Calculated properties

Within MACE-MPA-0 (machine-learned potential), Ta2WNi (space group P4/mmm) is found to have a formation energy from the elements of -0.11 eV/atom. Mn3WB8 (space group Fmmm) was studied in optB88-vdW (remark: doubtful: it includes the strain energy of another functional's geometry), where its formation energy from the elements equals -0.17 eV/atom. Within PBEsol, HfRh2Cu (space group P4/mmm) is found to have a lowest zone-center optical phonon frequency (negative if imaginary) of 127.0 cm^-1. K2Ca2SbBi (space group P4mm) was studied in SCAN, where its atomic volume equals 39.7 Å3/atom. TiAlRu2 (space group C2/m) was studied in PBEsol, where its atomic volume equals 13.6 Å3/atom. Within PBEsol, KAg2AsCl6 (space group R-3) is found to have an atomic volume of 28.0 Å3/atom. Within HSE12s, moganite (SiO2) (space group C2/c) is found to have a calculated direct gap Eg,dir of 8.311 eV. In experiments on SiO2 (P42/mnm), the optical gap is 8.75 eV (single crystal, 290 K, optical absorption threshold). V4NbB4 (space group I4/m) was studied in PET-OMat-S (machine-learned potential) (remark: without LO-TO splitting), where its maximum zone-center phonon frequency (no LO-TO splitting) equals 645 cm^-1. RuGaGe (space group F-43m) was studied in PBEsol, where its atomic volume equals 16.6 Å3/atom. HfZr2Co3Zn3In3 (space group Imm2) (+1.5% biaxial strain in the (001) plane) was studied in HSEsol, where its strain-induced change in total energy equals 2.493 meV/atom and its mean in-plane stress σ∥ (positive = tensile) equals 1.718 GPa. Within r2SCAN+D3(BJ)-ATM, calcium titanate-type magnesium aluminum oxide (+2.25% [100] uniaxial strain) is found to have a direction-averaged optical dielectric constant of 3.109 and a mean long-wavelength refractive index of 1.763. In the lab, unstrained MgAl2O4 (Fd-3m) shows an electronic permittivity of 3 (square of refractive index). In the lab, unstrained MgAl2O4 (spinel, Fd-3m) shows a refractive index of 1.71 (at 589 nm, natural gemstone). Within r2SCAN, PdSbAs (space group Pmn21) ((001) plane strained biaxially by +0.8%) is found to have an a-axis lattice constant of 3.982 Å, a lattice parameter b of 5.162 Å, a c of 6.293 Å, a density ρ of 7.782 g/cm³, a ⟨dNN⟩ of 2.558 Å and a min. Pd–1NN distance of 2.514 Å.